DFT results

Crystal & Space group & Case & Functional & Remark & Result & lab value \\
\hline
Ga7P3As4 & Imm2 & P(As)^0 (site 1 of 4), 28-atom cell & DFT-HSE06 & - & calculated widest gap near the Fermi level 1.915 eV; calculated gap between filled and empty levels 1.915 eV & - \\
K2SCl6 & Fm-3m & neutral Cl-on-S antisite, 36-atom cell & DFT-r2SCAN & - & calculated widest gap near the Fermi level 0.581 eV; calculated gap between filled and empty levels 0.234 eV & - \\
Sr2PdTeO6 & C2/m & - & DFT-HSE06 & - & calculated widest gap near the Fermi level 3.237 eV; calculated gap between filled and empty levels 3.237 eV & - \\
Cd6SnSi5P9As3 & P1 & far pair & DFT-r2SCAN & - & calculated widest gap near the Fermi level 1.565 eV; calculated gap between filled and empty levels 1.565 eV & - \\
HfTiS2Se2 & C2/m & Ti(Hf)^0, 36-atom cell & HSE06+D3(BJ) & - & calculated widest gap near the Fermi level 0.602 eV; calculated gap between filled and empty levels 0.602 eV & - \\
Hf3ZrO8 & Amm2 & neutral O vacancy (site 1 of 6), 24-atom cell & DFT-HSE06 & - & calculated widest gap near the Fermi level 3.302 eV; calculated gap between filled and empty levels 2.168 eV & - \\
Hg4ZnSeTe4 & I-4 & Cd(Hg), 1 in 12 & PBE0-1/3 & - & calculated widest gap near the Fermi level 1.699 eV; calculated gap between filled and empty levels 1.699 eV & - \\
RbMg4P2As & P4/mmm & V(Mg)^0, 32-atom cell & DFT-HSE06 & - & calculated widest gap near the Fermi level 0.887 eV; calculated gap between filled and empty levels 0.000 eV; net spin moment of the cell 2 μB; largest spin moment on one atom 0.322 μB & - \\
Ga8B8P11TeSb4 & P1 & - & SCAN & - & calculated widest gap near the Fermi level 0.691 eV; calculated gap between filled and empty levels 0.000 eV & - \\
Sc2Se2Te & Immm & Bi(Te), 1 in 9 & r²SCAN+rVV10 & - & calculated widest gap near the Fermi level 0.287 eV; calculated gap between filled and empty levels 0.287 eV & - \\
Zr3WN6 & Cmc21 & V(N)^0 (site 3 of 4), 40-atom cell & DFT-PBEsol & - & calculated widest gap near the Fermi level 1.235 eV; calculated gap between filled and empty levels 0.000 eV & - \\
Ca6TiO8 & Fm-3m & V(Ca)^0, 30-atom cell & DFT-HSE06 & - & calculated widest gap near the Fermi level 3.481 eV; calculated gap between filled and empty levels 0.447 eV; net spin moment of the cell 2 μB; largest spin moment on one atom 0.439 μB & - \\
Sr4GeS5 & I4 & In(Sr), 1 in 16 & DFT-HSE06 & doubtful: the cells may differ in a second way, such as a distortion that only some of them made, so their differences needn't come from the stated change & calculated widest gap near the Fermi level 1.063 eV; calculated gap between filled and empty levels 1.063 eV & - \\
Rb2VF4 & I4/mmm & Vac(F)^0 (next to 2 V), 28-atom cell & r²SCAN+rVV10 & - & calculated widest gap near the Fermi level 0.771 eV; calculated gap between filled and empty levels 0.771 eV & - \\
Ga2S2Te & I41md & Mn(Ga), 1 in 12 & DFT (LDA) & - & calculated widest gap near the Fermi level 0.860 eV; calculated gap between filled and empty levels 0.000 eV & - \\
rutile germanium dioxide & P42/mnm & Te(Ge), 25% Te & DFT-HSE06 & - & calculated widest gap near the Fermi level 1.178 eV; calculated gap between filled and empty levels 1.178 eV & undoped GeO2 (rutile, P42/mnm): band gap 4.68 eV \\
CsGdMnSe3 & Cmcm & Sb substituting for Se (next to 2 Mn), 1 in 18 & DFT-r2SCAN & not the ground state & calculated widest gap near the Fermi level 0.854 eV; calculated gap between filled and empty levels 0.000 eV & - \\
orthorhombic calcium chloride & Pnnm & Y(Ca), 1 in 8 & HSE06@PBE & - & calculated widest gap near the Fermi level 5.916 eV; calculated gap between filled and empty levels 0.965 eV; net spin moment of the cell 1 μB; largest spin moment on one atom 0.377 μB & undoped CaCl2 (Pnnm): band gap 10.5 eV (single crystal, XPS and quantum yield) \\
Ca2SnO4 (calcium orthostannate) & Pbam & - & HISS & - & calculated widest gap near the Fermi level 5.374 eV; calculated gap between filled and empty levels 5.374 eV & band gap 5.05 eV \\
Ba4Ta2O9 & P63/m & Lu substituting for Ba (site 3 of 3), 1 in 8 & DFT-r2SCAN & - & calculated widest gap near the Fermi level 2.978 eV; calculated gap between filled and empty levels 0.910 eV & - \\
Rb2SrCaAs2 & P-4m2 & Rb(Sr)^0, 24-atom cell & DD-r²SCANH & - & calculated widest gap near the Fermi level 1.434 eV; calculated gap between filled and empty levels 0.000 eV; net spin moment of the cell 1 μB; largest spin moment on one atom 0.183 μB & - \\
Pb6S4SeTe & Cm & V(Pb)^0 (next to 1 S, 2 Se and 2 Te), 36-atom cell & DFT-HSE06 & - & calculated widest gap near the Fermi level 1.321 eV; calculated gap between filled and empty levels 1.321 eV & - \\
CaTi2O4-type magnesium aluminate & - & Ag(Mg), 1 in 10 & evGW0@r²SCAN & doubtful & calculated widest gap near the Fermi level 3.659 eV & - \\
HfZrTi2S8 & - & Sn substituting for Ti in a sheet, 1 in 6 & DFT-HSE06 & - & calculated widest gap near the Fermi level 1.279 eV; calculated gap between filled and empty levels 1.279 eV & - \\
In3Ga2P2As3 & Cm & P(As)^0 (next to 3 Ga and 1 In), 30-atom cell & DFT-HSE06 & - & calculated widest gap near the Fermi level 0.974 eV; calculated gap between filled and empty levels 0.974 eV & - \\
Zn7S5Te2 & Cm & I(Te) (site 2 of 2), 25% I & DFT-HSE06 & - & calculated widest gap near the Fermi level 1.920 eV; calculated gap between filled and empty levels 0.000 eV & - \\
HfP2S6 & Fdd2 & Te(P), 1 in 8 & DFT-HSE06 & - & calculated widest gap near the Fermi level 1.251 eV; calculated gap between filled and empty levels 1.233 eV; net spin moment of the cell 1 μB; largest spin moment on one atom 0.192 μB & - \\
GaAl5As2Sb4 & P3m1 & - & DFT-HSE06 & - & calculated widest gap near the Fermi level 0.832 eV; calculated gap between filled and empty levels 0.832 eV & - \\
orthorhombic magnesium silicon nitride & Pna21 & Rh(Mg), 1 in 8 & DD-r²SCANH & - & calculated widest gap near the Fermi level 3.356 eV; calculated gap between filled and empty levels 3.356 eV; net spin moment of the cell 1 μB; largest spin moment on one atom 0.752 μB & undoped MgSiN2 (wurtzite-type superstructure, orthorhombic, Pna21): band gap 5.6 eV (powder, X-ray absorption and emission spectroscopy) \\
GaAlBN3 & P21 & Zn substituting for B, 1 in 6 & DFT-HSE06 & - & calculated widest gap near the Fermi level 4.371 eV; calculated gap between filled and empty levels 0.000 eV; net spin moment of the cell 1 μB; largest spin moment on one atom 0.229 μB & - \\
BaCdP2O7 (barium cadmium pyrophosphate) & P-1 & - & DFT-HSE06 & - & calculated widest gap near the Fermi level 5.641 eV; calculated gap between filled and empty levels 5.641 eV & - \\
Rb5AgO2Te & P4/mmm & Zn(Ag), 1 in 4 & DFT-r2SCAN & - & calculated widest gap near the Fermi level 1.163 eV; calculated gap between filled and empty levels 0.000 eV & - \\